{"compound": "PbHgSe2 (lead mercury selenide)", "space_group": "P-6m2", "system": "at 2 GPa", "method": "PBE+D3(BJ)", "lattice constant a [Å]": 4.276, "lattice constant c [Å]": 16.05, "density [g/cm³]": 7.393, "mean distance to the nearest neighbour [Å]": 2.703, "shortest distance from Pb to its first shell of neighbours [Å]": 2.837, "longest distance from Pb to its first shell of neighbours [Å]": 2.837}
{"compound": "CdZnSSe", "space_group": "P3m1", "system": "+2.4% uniaxial strain along [0001]", "method": "DFT-PBEsol", "lattice constant a [Å]": 3.980, "lattice constant c [Å]": 6.877, "density [g/cm³]": 5.085, "mean distance to the nearest neighbour [Å]": 2.449, "shortest distance from S to its first shell of neighbours [Å]": 2.405, "longest distance from S to its first shell of neighbours [Å]": 2.526}
{"compound": "Na3ZrF8", "space_group": "Cmcm", "method": "DFT-PBE", "lattice constant a [Å]": 7.538, "lattice constant b [Å]": 14.46, "lattice constant c [Å]": 7.119, "density [g/cm³]": 2.672, "mean distance to the nearest neighbour [Å]": 2.088}
{"compound": "BiSb3SeTe5", "space_group": "Cm", "system": "-1.5% biaxial strain in the (100) plane", "method": "PBE+D3(BJ)", "lattice constant a [Å]": 20.30, "lattice constant b [Å]": 4.192, "lattice constant c [Å]": 7.260, "density [g/cm³]": 6.993, "mean distance to the nearest neighbour [Å]": 2.997, "shortest distance from Bi to its first shell of neighbours [Å]": 3.054}
{"compound": "RuRh intermetallic", "space_group": "C2", "system": "+1% biaxial strain in the (010) plane", "method": "DFT (r2SCAN)", "lattice constant a [Å]": 8.207, "lattice constant b [Å]": 4.659, "lattice constant c [Å]": 5.121, "density [g/cm³]": 12.25, "mean distance to the nearest neighbour [Å]": 2.669, "shortest distance from Ru to its first shell of neighbours [Å]": 2.668}
{"compound": "InGaSe2 (indium gallium selenide)", "space_group": "I222", "system": "+3.6% biaxial strain in the (001) plane", "method": "DFT (r2SCAN)", "lattice constant a [Å]": 6.795, "lattice constant b [Å]": 8.227, "lattice constant c [Å]": 7.815, "density [g/cm³]": 5.207, "mean distance to the nearest neighbour [Å]": 2.702, "shortest distance from Ga to its first shell of neighbours [Å]": 2.453}
{"compound": "CuSeS", "space_group": "Pca21", "method": "DFT-PBE", "lattice constant a [Å]": 6.006, "lattice constant b [Å]": 6.017, "lattice constant c [Å]": 6.010, "density [g/cm³]": 5.339, "mean distance to the nearest neighbour [Å]": 2.288, "shortest distance from Se to its first shell of neighbours [Å]": 2.211}
{"compound": "BaMoS3 (barium molybdenum sulfide)", "space_group": "P63/mmc", "method": "DFT-PBEsol", "lattice constant a [Å]": 6.640, "lattice constant c [Å]": 5.756, "density [g/cm³]": 4.979, "mean distance to the nearest neighbour [Å]": 2.603, "shortest distance from S to its first shell of neighbours [Å]": 2.424, "longest distance from S to its first shell of neighbours [Å]": 2.424}
{"compound": "Ga2Al2B3As7", "space_group": "I-4m2", "method": "DFT-PBEsol", "lattice constant a [Å]": 3.699, "lattice constant c [Å]": 38.05, "density [g/cm³]": 4.787, "mean distance to the nearest neighbour [Å]": 2.249, "shortest distance from Ga to its first shell of neighbours [Å]": 2.394, "longest distance from Ga to its first shell of neighbours [Å]": 2.395}
{"compound": "EuCoAl4", "space_group": "Pmma", "method": "PBE+U", "lattice constant a [Å]": 7.749, "lattice constant b [Å]": 4.004, "lattice constant c [Å]": 7.084}
{"compound": "YBa2Cu3O7 (yttrium barium copper oxide)", "space_group": "Pmmm", "system": "-1% biaxial strain in the (001) plane", "method": "DFT (r2SCAN)", "lattice constant a [Å]": 3.773, "lattice constant b [Å]": 3.834, "lattice constant c [Å]": 11.74, "density [g/cm³]": 6.512, "mean distance to the nearest neighbour [Å]": 2.059, "shortest distance from O to its first shell of neighbours [Å]": 1.854, "lab value": "YBa2Cu3O7 (Pmmm): a = 3.813, b = 3.88, c = 11.633 Å (diffraction, on the paper's own axes); unstrained YBa2Cu3O7 (Pmmm): density = 6.38 g/cm³ (300 K, oxygen content 7-y, X-ray density)"}
{"compound": "MgTi2O4", "space_group": "Fd-3m", "method": "DFT-PBEsol", "lattice constant a [Å]": 8.428, "density [g/cm³]": 4.084, "mean distance to the nearest neighbour [Å]": 1.974, "lab value": "a = 8.474 Å (spinel, normal spinel), density = 4.05 g/cm³ (spinel, pycnometry)"}
{"compound": "Ga2In2Se3Te", "space_group": "Fmm2", "method": "DFT-PBEsol", "lattice constant a [Å]": 6.373, "lattice constant b [Å]": 11.41, "lattice constant c [Å]": 11.26, "density [g/cm³]": 5.954, "mean distance to the nearest neighbour [Å]": 2.659, "shortest distance from Te to its first shell of neighbours [Å]": 2.638}
{"compound": "PtNi2 intermetallic", "space_group": "P-3m1", "method": "DFT-PBE", "lattice constant a [Å]": 2.662, "lattice constant c [Å]": 6.266, "density [g/cm³]": 13.49, "mean distance to the nearest neighbour [Å]": 2.523}
{"compound": "WMo intermetallic", "space_group": "Cmmm", "method": "DFT-PBEsol", "lattice constant a [Å]": 3.141, "lattice constant b [Å]": 4.447, "lattice constant c [Å]": 4.442, "density [g/cm³]": 14.98, "mean distance to the nearest neighbour [Å]": 2.720}
{"compound": "Fe3CdSn intermetallic", "space_group": "R3m", "system": "+0.75% biaxial strain in the (0001) plane", "method": "DFT-PBE", "lattice constant a [Å]": 5.337, "lattice constant c [Å]": 19.83, "density [g/cm³]": 8.120, "mean distance to the nearest neighbour [Å]": 2.575, "shortest distance from Sn to its first shell of neighbours [Å]": 2.681, "longest distance from Sn to its first shell of neighbours [Å]": 3.084}
{"compound": "rock-salt NbC", "method": "DFT-PBE", "lattice constant a [Å]": 4.476, "density [g/cm³]": 7.770, "mean distance to the nearest neighbour [Å]": 2.238, "shortest distance from Nb to its first shell of neighbours [Å]": 2.238, "longest distance from Nb to its first shell of neighbours [Å]": 2.238, "lab value": "a = 4.461 Å (γ, fcc (rock-salt)), density = 7.82 g/cm³ (cubic, 298 K)"}
{"compound": "Cs2TlBiBr6 (cesium thallium bismuth bromide)", "space_group": "Fm-3m", "method": "DFT-PBE", "lattice constant a [Å]": 12.10, "density [g/cm³]": 4.349, "mean distance to the nearest neighbour [Å]": 3.186, "shortest distance from Bi to its first shell of neighbours [Å]": 2.877, "longest distance from Bi to its first shell of neighbours [Å]": 2.877}
{"compound": "β-TaNO", "space_group": "P21/c", "method": "DFT-PBEsol", "lattice constant a [Å]": 4.957, "lattice constant b [Å]": 5.028, "lattice constant c [Å]": 5.178, "density [g/cm³]": 11.02, "mean distance to the nearest neighbour [Å]": 2.023, "β of the conventional cell [°]": 99.82, "lab value": "a = 4.967, b = 5.035, c = 5.183 Å (baddeleyite (monoclinic), 300 K, powder XRD, on the paper's own axes)"}
{"compound": "InGa4AlN6 (indium gallium aluminum nitride)", "space_group": "Cm", "system": "+2% biaxial strain in the (010) plane", "method": "DFT-PBEsol", "lattice constant a [Å]": 12.14, "lattice constant b [Å]": 3.182, "lattice constant c [Å]": 7.842, "density [g/cm³]": 5.738, "mean distance to the nearest neighbour [Å]": 1.960, "shortest distance from Ga to its first shell of neighbours [Å]": 1.942}
{"compound": "zinc-blende GaSb", "space_group": "F-43m", "system": "at 4 GPa", "method": "DFT-PBE", "lattice constant a [Å]": 6.059, "density [g/cm³]": 5.718, "mean distance to the nearest neighbour [Å]": 2.624, "mean distance from the Sb site to its 4 nearest neighbours [Å]": 2.624, "lab value": "GaSb (F-43m) at ambient pressure: density = 5.619 g/cm³ (single crystal, 293 K); GaSb (zincblende, F-43m) at ambient pressure: a = 6.095 Å"}
{"compound": "InGa2Al3As6", "space_group": "Cm", "system": "-1% biaxial strain in the (001) plane", "method": "DFT-PBEsol", "lattice constant a [Å]": 20.92, "lattice constant b [Å]": 4.028, "lattice constant c [Å]": 7.063, "density [g/cm³]": 4.635, "mean distance to the nearest neighbour [Å]": 2.458, "shortest distance from Ga to its first shell of neighbours [Å]": 2.444}
{"compound": "Na3AlCSe", "space_group": "Ima2", "system": "+2% biaxial strain in the (001) plane", "method": "DFT-PBEsol", "lattice constant a [Å]": 5.847, "lattice constant b [Å]": 12.93, "lattice constant c [Å]": 6.479, "density [g/cm³]": 2.534, "mean distance to the nearest neighbour [Å]": 2.437, "shortest distance from Se to its first shell of neighbours [Å]": 2.716}
{"compound": "ilmenite NiTiO3", "space_group": "R-3", "system": "+2.4% uniaxial strain along [1-100]", "method": "DFT-PBE", "lattice constant a [Å]": 5.145, "lattice constant c [Å]": 13.74, "density [g/cm³]": 4.974, "mean distance to the nearest neighbour [Å]": 1.918, "shortest distance from Ni to its first shell of neighbours [Å]": 2.043, "longest distance from Ni to its first shell of neighbours [Å]": 2.121, "lab value": "unstrained NiTiO3 (hexagonal, R-3): density = 5 g/cm³ (298 K); unstrained NiTiO3 (ilmenite, R-3): a = 5.044, c = 13.819 Å"}